Simulation summary

At the r²SCAN level, Cs2Pt(NO3)5 (space group No. 154) shows an atomic volume of 16.0 Å³ per atom. At the r²SCAN level, a substitutionally disordered alloy of Ba2Y0.5Tm0.5RuO6 (space group No. 225) shows an atomic volume of 14.4 Å³ per atom. At the r2SCAN+rVV10 level, Ag2HgSnSe4 (space group No. 31) shows an atomic volume of 27.6 Å³ per atom. In the lab, Ag2HgSnSe4 (Pmn21) shows a volume of 27.13 Å³/atom (diffraction). According to r²SCAN, a substitutionally disordered alloy of InxSc1−xTaO4 (x = 0.75) (space group No. 13) has an atomic volume of 12.0 Å³ per atom. According to r2SCAN+U, tetragonal BiFeO3 has an atomic volume of 13.3 Å³ per atom. Experiment gives BiFeO3 (R3c) a volume of 12.40 Å³/atom (10 K, diffraction). According to r²SCAN, a random alloy of HfN0.233C0.767 (space group Fm-3m) has an atomic volume of 12.3 Å³ per atom. At the r²SCAN level, a substitutionally disordered alloy of CoxSc1−xPt3 (x = 0.75) (space group No. 221) shows an atomic volume of 14.8 Å³ per atom. According to r2SCAN+rVV10, a substitutionally disordered alloy of MgxZn1−xTe (x = 0.756) (space group No. 216) has an atomic volume of 32.0 Å³ per atom. According to r²SCAN, a substitutionally disordered alloy of Ti3Al0.75Ga0.25 (space group No. 194) has an atomic volume of 16.5 Å³ per atom. According to r2SCAN+U, Ba3Mn2O8 (space group No. 166) has an atomic volume of 15.6 Å³ per atom. As measured, it has a volume of 15.53 Å³/atom (295 K, diffraction). At the r²SCAN level, a random alloy of Sr0.619Ba0.381TiO3 (space group Pm-3m) (remark: The cell didn't keep the structure that is given, since the atoms of one kind of site moved 0.09 Å together, so its values are those of a distorted form) shows an atomic volume of 12.3 Å³ per atom. At the r2SCAN+rVV10 level, a substitutionally disordered alloy of CdGe(As1−xPx)2 (x = 0.625) (space group No. 122) shows an atomic volume of 23.2 Å³ per atom. At the r²SCAN level, Sr2Ag2NiO2Se2 (space group No. 139) shows an atomic volume of 18.1 Å³ per atom. At the r²SCAN level, a random alloy of CdGe0.75Si0.25P2 (space group I-42d) shows an atomic volume of 22.1 Å³ per atom. According to r²SCAN, CaFeO3 (space group Pnma) has an atomic volume of 10.5 Å³ per atom. According to r²SCAN, a random alloy of Lu0.25Bi0.75VO4 (space group I41/amd) has an atomic volume of 13.9 Å³ per atom.